{"formula": "ordered Mg0.4Cd0.4Hg0.2Te", "sg": "R3m", "case": "P = 4.5 GPa", "xc": "r2SCAN+rVV10+SOC", "calculated lowest direct bandgap [eV]": 0.918}
{"formula": "α-NSe", "xc": "HSE12s", "calculated lowest direct bandgap [eV]": 2.774}
{"formula": "ordered Hg0.25Zn0.75Se0.5Te0.5", "sg": "Pm", "xc": "DFT-HSE06", "calculated lowest direct bandgap [eV]": 0.965}
{"formula": "BeAg2SnSe4", "sg": "I-4", "xc": "DFT-HSE06", "calculated lowest direct bandgap [eV]": 1.436}
{"formula": "ordered Cd0.5Zn0.5In2O4", "sg": "R3m", "xc": "N12-SX", "calculated lowest direct bandgap [eV]": 2.138}
{"formula": "cubic BaSi2", "xc": "rSCAN", "remark": "doubtful: the gap is so narrow that the bands may be crossed or inverted", "calculated lowest direct bandgap [eV]": 0.121, "measured": "BaSi2 (Pnma): smallest direct gap = 1.39 eV (film, 500 nm, 295 K, direct absorption edge from photocurrent spectrum)"}
{"formula": "Na2LiAg3C6", "sg": "R32", "case": "+2.25% uniaxial strain along [11-20]", "xc": "DFT-PBEsol", "calculated lowest direct bandgap [eV]": 2.252}
{"formula": "HfF4", "sg": "Fdd2", "xc": "HSEsol+SOC", "calculated lowest direct bandgap [eV]": 8.990}
{"formula": "Na3BiS4", "sg": "I-43m", "case": "at the lattice parameters of Na3SbS4", "xc": "M05-2X", "calculated lowest direct bandgap [eV]": 4.442}
{"formula": "MgZnGeS4", "sg": "I-4", "case": "+2.4% uniaxial strain along [110], other dimensions held", "xc": "DFT-HSE06", "calculated lowest direct bandgap [eV]": 3.384}
{"formula": "ordered Mg0.5Cd0.5S", "sg": "R3m", "case": "+1.5% equibiaxial strain in (0001)", "xc": "DFT-HSE06", "calculated lowest direct bandgap [eV]": 2.941}
{"formula": "2H-YCuO2", "case": "shear strain of +1.2% between the [11-20] and [1-100] directions", "xc": "DFT-HSE06", "calculated lowest direct bandgap [eV]": 4.088}
{"formula": "Ga2NP", "sg": "R3m", "case": "+1.5% equibiaxial strain in (0001)", "xc": "HISS", "calculated lowest direct bandgap [eV]": 0.184, "strain-induced change in total energy [meV atom⁻¹]": 6.488, "average in-plane normal stress (+ tensile, − compressive) [GPa]": 4.104}
{"formula": "NaK3ZrSe4", "sg": "P-43m", "case": "at the lattice parameters of NaAg3ZrSe4", "xc": "mBJ", "calculated lowest direct bandgap [eV]": 2.116}
{"formula": "Sr2CN2F2", "sg": "P-3m1", "xc": "DD-r2SCANH", "calculated lowest direct bandgap [eV]": 6.884}
{"formula": "MgSnO3", "sg": "P21/m", "xc": "DFT (LDA)", "calculated lowest direct bandgap [eV]": 2.445}